DFT results

* RhPt3 (P4/mmm): HSEsol theoretical bandgap energy 0.0 eV
* InGa3Al4P8 (R3m): DFT (PBEsol) formation energy -0.5 eV/atom
* Cu₂NiTa (P4mm): DFT-LDA density of states within about 0.2 eV of the Fermi energy 0.506 states/eV per atom, mean Fermi speed 4.589 10⁵ m/s
* scheelite-type VYO₄ (I4₁/a): DFT-LDA theoretical bandgap energy 2.7 eV; vs measured: VYO4 (I41/amd): band gap = 3.8 eV
* Al₃Zn (C2/m): hybrid DFT (HSE06) formation energy 0.0 eV/atom
* AlIn₄N₅ (R3m): DFT (PBEsol) (remark: without LO-TO splitting) highest phonon wavenumber at q = 0 (without LO–TO splitting) 736 1/cm
* Al₃PSb₂ (P3m1): HISS+SOC theoretical Eg^dir 1.145 eV
* TaSe₂H (R3m): rVV10 lowest ω_opt(Γ) (< 0 if imaginary) 145.6 1/cm
* H₄SnNI₃ (R3): hybrid DFT (HSE06) formation energy -0.5 eV/atom
* ZrAl₂MgO₆ (P-3m1): DFT (r2SCAN) calculated density 4.177 g/cm³, mean NN distance 1.896 Å, unit-cell parameter a 3.286 Å, c-axis length 11.29 Å, average distance from the Mg site to its 6 nearest neighbors 2.169 Å
* Be₂NaRbP₂ (P4mm): AFQMC cohesive energy (E_coh) 3.154 eV/atom
* polar orthorhombic ZrO₂: hybrid DFT (HSE06) theoretical Eg^dir 5.615 eV; vs measured: ZrO2 (monoclinic, P21/c): smallest direct gap = 5.3 eV (electron energy loss spectroscopy)
* BiScNa₂S₄ (P2/m): DFT (PBEsol) (remark: without LO-TO splitting) highest phonon wavenumber at q = 0 (without LO–TO splitting) 286 1/cm
* Li₆AsP (P-3m1), (2+2) SL: MVS effective mass of electrons 0.30 m0
* BiBeNa (P6₃/mmc): MS2 effective mass of electrons 0.39 m0
* SnC (P4₂/mnm), uniaxial strain ∥ [001]: +1%: DFT (r2SCAN) volume per atom 17 A^3/atom
* MgPdZn2 (I4/mmm): r2SCAN-L density of states within about 0.2 eV of the Fermi energy 0.227 states/eV per atom, mean Fermi speed 9.983 10⁵ m/s, Drude ħω_p (rms average over x, y and z) 6.633 eV, bare in-plane plasma frequency ωp,ab 7.260 eV, free-carrier plasma energy in the c direction 5.154 eV, direction-averaged ρλ 12.20 10⁻¹⁶ Ω m²
* IrRbSe₂ (R3m): DFT (PBEsol) volume per atom 24 A^3/atom
* Lu₄Se₃O₄ (Amm2): hybrid DFT (HSE06) formation energy -2.9 eV/atom
* CaO₂ (Cmcm): PET-OMat-S (machine-learned potential) volume per atom 15 A^3/atom
* NiBa₂Ge (R3m): BEEF-vdW volume per atom 37 A^3/atom
* Sr₄H₃F₅ (P-43m): DFT (PBEsol) (remark: doubtful) effective mass of electrons 2.61 m0
* TaCuAuAgTe₄ (P222): DFT-LDA theoretical bandgap energy 1.0 eV
* rock-salt CaTe (Fm-3m), (110) biaxial strain, ε∥ = +4.5%, ε⊥ = 0: DFT (r2SCAN) ΔE vs. the undeformed cell 35.19 meV/atom, mean in-plane normal stress in the tension-positive convention 3.537 GPa
* Au₈TiZrSc₂ (I4/mmm): DFT (PBEsol) lowest ω_opt(Γ) (< 0 if imaginary) 45.04 1/cm
* FeC₂N₂S₂ (P-1): rVV10 Voigt–Reuss–Hill shear modulus 10.98 GPa, polycrystalline Young's modulus (Hill) 28.49 GPa, highest Γ-point phonon frequency of the simulation cell 2046 1/cm, maximum site-projected spin moment 2.917 μB, Poisson's ratio (Voigt–Reuss–Hill average) 0.298; vs measured: FeC2N2S2 (C2/m): ordered moment = 4.95 μB (for Fe, 10 K, neutron powder diffraction)
* RbAuSeS (Pmc21): hybrid DFT (HSE06) theoretical bandgap energy 2.0 eV
* MoNa₂Br₆ (R-3), uniaxial strain ∥ [11-20]: -1.5%: PBEsol+DMFT theoretical bandgap energy 0.0 eV
* NiAu₅ (P4/mmm): EAM (force field) (remark: without LO-TO splitting) highest phonon wavenumber at q = 0 (without LO–TO splitting) 193 1/cm
* Cd2Mg2SeTe3 (R3m): DD-RSH-CAM theoretical bandgap energy 2.4 eV
* RbO₂Cl (Cmcm): hybrid DFT (HSE06) theoretical Eg^dir 4.792 eV
* GaCsGeSeS₃ (P1): DFT-LDA effective mass of electrons 0.35 m0